Simulation summary

A neutral Fe vacancy (site 3 of 3) in Li4NbFe3O12 [P2] (40-atom cell) was studied in HSE06 hybrid DFT (remark: not the ground state; doubtful), where its calculated largest spacing between adjacent energy levels near the Fermi level equals 0.692 eV, its calculated HOMO-LUMO gap equals 0.692 eV, its net μ_spin per cell equals 10 μ_B and its maximum spin magnetic moment on a single atom equals 2.704 μ_B.

Within BEEF-vdW, a neutral N vacancy (site 2 of 4) in CaP2N4 [Cc] (28-atom cell) is found to have a calculated largest spacing between adjacent energy levels near the Fermi level of 1.781 eV and a calculated HOMO-LUMO gap of 0.452 eV.

Within r2SCAN0, the C(O) defect in Ca4IrO6 [R-3c, rhombohedral] (1 out of 24) is found to have a calculated largest spacing between adjacent energy levels near the Fermi level of 1.938 eV, a calculated HOMO-LUMO gap of 1.462 eV, a net μ_spin per cell of 2 μ_B and a maximum spin magnetic moment on a single atom of 0.597 μ_B.

Ni2SiO4 [Fd-3m] was studied in r2SCAN50, where its calculated largest spacing between adjacent energy levels near the Fermi level equals 9.184 eV, its calculated HOMO-LUMO gap equals 9.184 eV and its maximum spin magnetic moment on a single atom equals 1.806 μ_B. Experimentally, Ni2SiO4 (Pnma) has an ordered moment of 2.03 μB (for Ni, 2 K, neutron powder diffraction).

The As(N) defect in Ba2NH [P-3m1, trigonal] (1 out of 9) was studied in SG4, where its calculated largest spacing between adjacent energy levels near the Fermi level equals 1.395 eV and its calculated HOMO-LUMO gap equals 1.395 eV.

Within HISS, VB2F8 [C2/m, monoclinic] is found to have a calculated largest spacing between adjacent energy levels near the Fermi level of 6.775 eV, a calculated HOMO-LUMO gap of 6.775 eV and a maximum spin magnetic moment on a single atom of 2.478 μ_B.

Within HSE06 hybrid DFT, BiGaO3 [P-1, triclinic] (remark: doubtful: it relaxed to a cell whose proportions differ from the given one's by over 8%) is found to have a calculated largest spacing between adjacent energy levels near the Fermi level of 4.566 eV and a calculated HOMO-LUMO gap of 4.566 eV.

Within DD-RSH-CAM, K3SeO4F [I4/mcm, tetragonal] is found to have a calculated largest spacing between adjacent energy levels near the Fermi level of 9.682 eV and a calculated HOMO-LUMO gap of 9.682 eV.

Within rVV10, Rh substituting for Os (site 2 of 2) in OsSi2 [Cmce] (1 in 8) is found to have a calculated largest spacing between adjacent energy levels near the Fermi level of 0.577 eV and a calculated HOMO-LUMO gap of 0.000 eV. Experimentally, undoped OsSi2 (Cmce) has a band gap of 1.4 eV (thermal activation of high-temperature resistivity).

Within PBEsol0, the Sb(As)⁰ defect (site 1 of 3) in In6P2As3Sb [P1, triclinic] (supercell of 24 atoms) is found to have a calculated largest spacing between adjacent energy levels near the Fermi level of 0.868 eV and a calculated HOMO-LUMO gap of 0.868 eV.

monoclinic ZrO2 [P21/c] was studied in HSE06 hybrid DFT, where its calculated largest spacing between adjacent energy levels near the Fermi level equals 5.205 eV and its calculated HOMO-LUMO gap equals 5.205 eV. When it is measured, the band gap is 5.5 eV.

The V(Cd)⁰ defect (site 2 of 4) in Cd2ZnSSe2 [Pm, monoclinic] (supercell of 48 atoms) was studied in DFT-LDA, where its calculated largest spacing between adjacent energy levels near the Fermi level equals 0.563 eV and its calculated HOMO-LUMO gap equals 0.000 eV.

Within HSE06 hybrid DFT, full-Heusler ZrFe2Si is found to have a calculated largest spacing between adjacent energy levels near the Fermi level of 2.106 eV and a calculated HOMO-LUMO gap of 2.106 eV.

CsLiHgSe2 [C2/m, monoclinic] was studied in DD-PBE0, where its calculated largest spacing between adjacent energy levels near the Fermi level equals 3.420 eV and its calculated HOMO-LUMO gap equals 3.420 eV.

Within r2SCAN meta-GGA, the Lu(Ta) defect in Zn3Ta2O8 [C2/c, monoclinic] (1 out of 4) is found to have a calculated largest spacing between adjacent energy levels near the Fermi level of 3.729 eV and a calculated HOMO-LUMO gap of 0.000 eV. In the lab, undoped Zn3Ta2O8 (C2/c) shows a band gap of 4.5 eV (powder, UV-Vis diffuse reflectance).

The Sc(Ba) defect in Ruddlesden-Popper Ba2ZrO4 (1 out of 10) was studied in optB88-vdW, where its calculated largest spacing between adjacent energy levels near the Fermi level equals 3.247 eV and its calculated HOMO-LUMO gap equals 0.000 eV.

CdAlSbTe [R3m, rhombohedral] was studied in HSE06 hybrid DFT, where its calculated largest spacing between adjacent energy levels near the Fermi level equals 1.700 eV and its calculated HOMO-LUMO gap equals 1.700 eV.

The Sb(S) defect in Ag2Al2STe3 [C2, monoclinic] (1 out of 6) was studied in AM05 (remark: doubtful: the moment doesn't fit the electron count, so bands are partly filled on this k-mesh), where its calculated largest spacing between adjacent energy levels near the Fermi level equals 0.765 eV and its calculated HOMO-LUMO gap equals 0.000 eV.

Within DFT-LDA, the Zr(Ti) defect in Rb2Cu2TiS4 [P42/mcm, tetragonal] (1 out of 4) is found to have a calculated largest spacing between adjacent energy levels near the Fermi level of 1.747 eV and a calculated HOMO-LUMO gap of 1.747 eV. Experimentally, undoped Rb2Cu2TiS4 (P42/mcm) has an optical gap of 2.19 eV (at an unstated temperature, from optical measurements).

Within B1WC, the Zn(Hg) defect (site 1 of 3) in Cd5Hg3Se4Te4 [Pm, monoclinic] (1 out of 6) is found to have a calculated largest spacing between adjacent energy levels near the Fermi level of 0.655 eV and a calculated HOMO-LUMO gap of 0.655 eV.

LiSbS2 [R-3] was studied in HSE06 hybrid DFT, where its calculated largest spacing between adjacent energy levels near the Fermi level equals 1.926 eV and its calculated HOMO-LUMO gap equals 1.926 eV.

Cd5S3Te2 [Cm] was studied in HSE06 hybrid DFT, where its calculated largest spacing between adjacent energy levels near the Fermi level equals 0.701 eV and its calculated HOMO-LUMO gap equals 0.701 eV. Experimentally, CdS0.6Te0.4 (alloy) has an optical gap of 1.54 eV (film, direct allowed transition, Tauc plot).

Within DFT-LDA, the Ir(Fe) defect (site 1 of 2) in orthorhombic FeSi2 (1 out of 8) (remark: doubtful: the moment doesn't fit the electron count, so bands are partly filled on this k-mesh) is found to have a calculated largest spacing between adjacent energy levels near the Fermi level of 0.627 eV and a calculated HOMO-LUMO gap of 0.000 eV. Experiment gives undoped FeSi2 (β, Cmce) a band gap of 0.85 eV (direct, approximate).

Within DD-r2SCANH, Li4Sr3Si2N6 [C2/m] is found to have a calculated largest spacing between adjacent energy levels near the Fermi level of 3.972 eV and a calculated HOMO-LUMO gap of 3.972 eV.